Calculated properties

At the r²SCAN level, Mn$_{4}$GaC$_{2}$As (space group P$\bar{6}$m2) (at p = 1.5 GPa) shows a cell length a of 2.976 angstrom, a c of 11.81 angstrom, a ρ of 7.120 g/cm³, an average nearest-neighbor distance of 2.144 angstrom, a minimum distance from C to its nearest neighbors of 1.989 angstrom and a longest C–X distance (X = first-shell neighbor) of 2.018 angstrom.
At the r²SCAN level, CaRhF$_{6}$ (space group R$\bar{3}$) shows a cell length a of 5.196 angstrom, a ρ of 3.721 g/cm³ and an average nearest-neighbor distance of 1.962 angstrom.
According to r²SCAN, Sc$_{3}$O (space group P6$_{3}$22) has a cell length a of 5.650 angstrom, a c of 5.213 angstrom, a ρ of 3.477 g/cm³ and an average nearest-neighbor distance of 2.251 angstrom.
At the r²SCAN level, Ba$_{3}$Au$_{2}$Zn$_{2}$P$_{4}$ (space group P$\bar{3}$m1) (at p = 2 GPa) shows a cell length a of 4.280 angstrom, a c of 16.38 angstrom, a ρ of 6.778 g/cm³, an average nearest-neighbor distance of 2.679 angstrom, a minimum distance from Ba to its nearest neighbors of 3.206 angstrom and a longest Ba–X distance (X = first-shell neighbor) of 3.643 angstrom.
According to r²SCAN+D3(BJ), nevskite (bismuth monoselenide) has a cell length a of 4.213 angstrom, a c of 23.39 angstrom, a ρ of 7.977 g/cm³, an average nearest-neighbor distance of 2.922 angstrom, a minimum distance from Se to its nearest neighbors of 2.858 angstrom and a longest Se–X distance (X = first-shell neighbor) of 3.095 angstrom. Measurements on BiSe (P-3m1) find a = 4.179, c = 23.028 Å (powder X-ray diffraction) and a density of 7.98 g/cm³.
According to GGA-PBEsol, IrCo$_{2}$ (space group P$\bar{3}$m1) ((0001) in-plane biaxial strain of +0.8%) has a cell length a of 2.618 angstrom, a c of 6.106 angstrom, a ρ of 14.20 g/cm³, an average nearest-neighbor distance of 2.484 angstrom, a minimum distance from Ir to its nearest neighbors of 2.588 angstrom and a longest Ir–X distance (X = first-shell neighbor) of 2.618 angstrom.
At the r²SCAN level, stannite Cu2ZnSiS4 (space group I-42m) shows a cell length a of 5.223 angstrom, a c of 10.49 angstrom, a ρ of 4.050 g/cm³, an average nearest-neighbor distance of 2.208 angstrom, a minimum distance from Zn to its nearest neighbors of 2.354 angstrom and a longest Zn–X distance (X = first-shell neighbor) of 2.354 angstrom. Experiment gives Cu2ZnSiS4 (α, orthorhombic) a density of 3.94 g/cm³ (experimental density).
At the r²SCAN level, Ag$_{2}$Ta$_{2}$Se$_{5}$S (space group Cm) shows a cell length a of 14.72 angstrom, a b-axis length of 3.516 angstrom, a c of 8.110 angstrom, a ρ of 7.945 g/cm³, an average nearest-neighbor distance of 2.584 angstrom and a β angle of the conventional unit cell of 90.35 deg.
At the GGA-PBEsol level, CrIr$_{3}$ (space group P6$_{3}$/mmc) (under uniaxial strain of +0.75% in the [0001] direction) shows a cell length a of 5.370 angstrom, a c of 4.299 angstrom, a ρ of 19.45 g/cm³, an average nearest-neighbor distance of 2.639 angstrom, a minimum distance from Cr to its nearest neighbors of 2.639 angstrom and a longest Cr–X distance (X = first-shell neighbor) of 2.685 angstrom.
According to r²SCAN, TiCo$_{2}$Si$_{6}$ (space group P$\bar{3}$m1) has a cell length a of 3.647 angstrom, a c of 10.83 angstrom, a ρ of 4.450 g/cm³, an average nearest-neighbor distance of 2.310 angstrom, a minimum distance from Ti to its nearest neighbors of 2.623 angstrom and a longest Ti–X distance (X = first-shell neighbor) of 2.863 angstrom.
According to r²SCAN, Hf$_{2}$TiVO$_{8}$ (space group Pmm2) has a cell length a of 3.832 angstrom, a b-axis length of 3.904 angstrom, a c of 10.02 angstrom, a ρ of 6.466 g/cm³, an average nearest-neighbor distance of 1.963 angstrom and a minimum distance from Hf to its nearest neighbors of 1.995 angstrom.
At the r²SCAN level, Hf4TeS (space group P-6m2) (P-6m2 order with 0% unlike pairs) shows a cell length a of 3.463 angstrom, a c of 12.33 angstrom, a ρ of 11.32 g/cm³ and an average nearest-neighbor distance of 2.786 angstrom.
At the r²SCAN+D3(BJ) level, TaSe$_{2}$ (tantalum diselenide) (space group R$\bar{3}$m) ((0001) in-plane biaxial strain of +0.8%) shows a cell length a of 3.510 angstrom, a c of 19.16 angstrom, a ρ of 8.262 g/cm³, an average nearest-neighbor distance of 2.597 angstrom, a minimum distance from Se to its nearest neighbors of 2.597 angstrom and a longest Se–X distance (X = first-shell neighbor) of 2.597 angstrom. When unstrained TaSe2 (3R, R-3m) is measured, a = 3.428, c = 19.1 Å (phase reported at Ta excess x 0.03-0.25). When unstrained TaSe2 (CdCl2 type, R-3m) is measured, the density is 8.593 g/cm³ (powder, X-ray density).
At the r²SCAN level, ordered Hf$_{0.75}$Zr$_{0.25}$O$_{2}$ (space group I$\bar{4}$2m) ((001) in-plane biaxial strain of -2%) shows a cell length a of 4.966 angstrom, a c of 10.52 angstrom, a ρ of 9.659 g/cm³, an average nearest-neighbor distance of 2.039 angstrom, a minimum distance from Zr to its nearest neighbors of 2.051 angstrom and a longest Zr–X distance (X = first-shell neighbor) of 2.051 angstrom.
According to r²SCAN, MoPt$_{3}$Cu$_{2}$ (space group P4/mmm) ((001) in-plane biaxial strain of -0.5%) has a cell length a of 2.754 angstrom, a c of 11.08 angstrom, a ρ of 15.97 g/cm³, an average nearest-neighbor distance of 2.664 angstrom, a minimum distance from Cu to its nearest neighbors of 2.623 angstrom and a longest Cu–X distance (X = first-shell neighbor) of 2.754 angstrom.
At the GGA-PBEsol level, ordered Cd$_{0.125}$Hg$_{0.875}$Te (space group C2/m) shows a cell length a of 27.85 angstrom, a b-axis length of 4.247 angstrom, a c of 7.374 angstrom, a ρ of 9.699 g/cm³, an average nearest-neighbor distance of 2.996 angstrom and a β angle of the conventional unit cell of 95.01 deg.
According to GGA-PBEsol, MnTe (manganese(II) telluride) (space group F$\bar{4}$3m) ((111) in-plane biaxial strain of -0.75%) has a cell length a of 6.227 angstrom, a ρ of 5.023 g/cm³, an average nearest-neighbor distance of 2.696 angstrom, a minimum distance from Te to its nearest neighbors of 2.696 angstrom, a longest Te–X distance (X = first-shell neighbor) of 2.699 angstrom and a (111) out-of-plane strain of 0.753 %. As measured, unstrained MnTe (hexagonal, P63/mmc) has a density of 6 g/cm³ (298 K). As measured, unstrained MnTe (α, zinc blende, F-43m) has a = 6.338 Å (298 K).
According to r²SCAN, BaAuO$_{2}$ (space group Cmmm) has a cell length a of 8.054 angstrom, a b-axis length of 10.31 angstrom and a ⟨d$_{NN}$⟩ (Ba site, 6-fold coordination) of 2.698 angstrom.
At the r²SCAN level, Ni7AlGe2 (space group I4/mmm) (+0.75% biaxial strain in the (001) plane) shows a cell length a of 3.715 angstrom, a c of 17.85 angstrom, a ρ of 7.862 g/cm³, an average nearest-neighbor distance of 2.358 angstrom, a minimum distance from Al to its nearest neighbors of 2.477 angstrom and a longest Al–X distance (X = first-shell neighbor) of 2.627 angstrom.
At the r²SCAN+D3(BJ) level, NbW3S3Se5 (space group P3m1) (-1% biaxial strain in the (0001) plane) shows a cell length a of 3.259 angstrom, a c of 25.46 angstrom, a ρ of 8.053 g/cm³, an average nearest-neighbor distance of 2.487 angstrom, a minimum distance from Se to its nearest neighbors of 2.521 angstrom and a longest Se–X distance (X = first-shell neighbor) of 2.531 angstrom.
At the GGA-PBEsol level, Y$_{2}$InGaC$_{2}$O$_{2}$ (space group P3m1) shows a cell length a of 3.521 angstrom, a c of 10.74 angstrom, a ρ of 6.024 g/cm³ and an average nearest-neighbor distance of 2.135 angstrom.
According to r²SCAN, Rh$_{6}$Pt (space group C2/m) has a cell length a of 8.540 angstrom, a b-axis length of 3.819 angstrom, a c of 6.045 angstrom, a ρ of 13.83 g/cm³, an average nearest-neighbor distance of 2.673 angstrom and a β angle of the conventional unit cell of 98.14 deg.
At the r²SCAN+D3(BJ) level, Mo3VS2Se6 (space group Pm) (-1.2% biaxial strain in the (001) plane) shows a cell length a of 5.602 angstrom, a b-axis length of 3.230 angstrom, a c of 12.76 angstrom, a ρ of 6.307 g/cm³, an average nearest-neighbor distance of 2.454 angstrom and a minimum distance from V to its nearest neighbors of 2.453 angstrom.
At the r²SCAN level, Co$_{2}$Pd$_{6}$Ni (space group Fmmm) ((001) in-plane biaxial strain of -1.5%) shows a cell length a of 3.779 angstrom, a b-axis length of 11.07 angstrom, a c of 11.75 angstrom, a ρ of 11.02 g/cm³, an average nearest-neighbor distance of 2.571 angstrom and a minimum distance from Pd to its nearest neighbors of 2.570 angstrom.